Simulation summary

| formula | symmetry | case | functional | remark | result | lab value |
|---|---|---|---|---|---|---|
| Ag2OPd | Cmcm, No. 63 | - | HSE | doubtful: it includes the strain energy of another functional's geometry | formation energy -0.13 eV per atom | - |
| selenium (Se) | C2/c, No. 15 | -0.5% biaxial strain parallel to (001) | r2SCAN+D3(BJ) | - | volume 29.2 Å³ per atom | unstrained Se (P21/c): volume 29.25 Å³/atom (150 K, diffraction) |
| Mg2GeSiO6 | Cc | - | GGA-PBEsol | - | hole mass (harmonic mean over directions) 2.312 m_e; shear modulus (Hill average) 71.61 GPa; Young's modulus (Hill average) 178.0 GPa; Poisson's ratio (Hill average) 0.243; longitudinal speed of sound in a polycrystal 7.386 km/s | - |
| AsCoCu | F-43m, No. 216 | - | WC | - | volume 13.7 Å³ per atom | - |
| Os2Sb2TeS | P-1 | -1.2% uniaxial strain along [010] | LAK | - | computed band gap 0.90 eV | - |
| AgN4NaTa2 | P1, No. 1 | - | PET-OMAD-S (machine-learned potential) | - | formation energy -0.71 eV per atom | - |
| Cr3NPt | P-4m2, No. 115 | - | optB88-vdW | - | density of states within about 0.4 eV of the Fermi level 0.987 states/eV per atom; largest spin moment on one atom 1.460 μB | - |
| HgBi2 | P-3m1 | - | GGA-PBEsol | - | bulk modulus 30 GPa | - |
| NbPt3 | P21/m, No. 11 | - | LDA | - | density of states within about 0.4 eV of the Fermi level 0.530 states/eV per atom | - |
| L10 CoPt | - | +1.5% biaxial strain parallel to (001) | MACE-MPA-0 (machine-learned potential) | - | volume 13.7 Å³ per atom | unstrained CoPt (P4/mmm): volume 13.34 Å³/atom (diffraction) |
| C10H16N2O3Se4 | C2/c, No. 15 | in the C10H16N2O3S4 lattice | DD-r2SCANH | - | computed band gap 4.36 eV | - |
| ordered Cs1.5Rb0.5S | P-4m2, No. 115 | - | LDA | - | lowest optical phonon at the zone centre (negative if imaginary) 39.02 cm⁻¹ | - |
| ordered Sr0.25Ca0.75O3 | C2, No. 5 | - | GGA-PBEsol | - | reflectance at 589 nm 10.35 %; refractive index at 589 nm 1.949; extinction coefficient at 589 nm 0.000; refractive index at 193 nm 2.220; extinction coefficient at 193 nm 0.459 | - |
| LiPtSn | F-43m, No. 216 | - | HSE | - | bulk modulus 87 GPa | - |
| PS2Y3 | C2/m, No. 12 | atomic ordering with C2/m symmetry | MACE-MPA-0 (machine-learned potential) | - | formation energy -1.94 eV per atom | - |
| La2TaNbN4O2 | Pm | - | MACE-MPA-0 (machine-learned potential) | without LO-TO splitting | highest zone-center phonon frequency 874 cm⁻¹ | - |